Computed values

compound, space group, case, functional, remark, formation energy per atom [eV per atom], experiment
ordered SnS1.5Se0.5, -, sheet, DFT-PBE, -, -0.4, -
Ti3Ir3GeSi2, #189, -, DFT-PBEsol, doubtful: it includes the strain energy of another functional's geometry, -0.9, -
Ga2PAs, F-43m, -, vdW-DF-cx, doubtful: it includes the strain energy of another functional's geometry, -0.3, -
Ba2ZrNbO6, #123, -, vdW-DF-C09, doubtful: it includes the strain energy of another functional's geometry, -3.5, -
PdNi3GeSi, #156, -, revPBE, doubtful: it includes the strain energy of another functional's geometry, -0.3, -
ordered Ga0.6In0.4Sb, #160, -, DFT-PBE, doubtful: it includes the strain energy of another functional's geometry, -0.1, -
MnNi2, #164, -, PET-OMat-S (machine-learned potential), -, 0.0, -
Cs4MnSn2O7, #2, -, PBE+U, -, -1.8, -
GeSb2Se4, R3m, -, r2SCAN+rVV10, -, -0.2, -
ScTi2V, #25, -, PET-OMat-S (machine-learned potential), -, 0.2, -
ordered GaSe0.5S0.5, #164, -, r2SCAN+D3(BJ), doubtful: it includes the strain energy of another functional's geometry, -0.7, -
Ta2MoC3, #139, -, PET-OMat-S (machine-learned potential), -, -0.4, -
lanthanum silver oxysulfide, #129, -, DFT-PBE, -, -2.0, -
CuCrAsBr, #160, -, DFT-PBE, -, 0.0, -
HfZr2N3, Cm, -, DFT-r2SCAN, -, -1.9, -
sperrylite (platinum diarsenide), -, -, DFT-r2SCAN, -, -0.6, "formation enthalpy -0.6071 eV/atom (powder, 298 K, torsion effusion decomposition pressures)"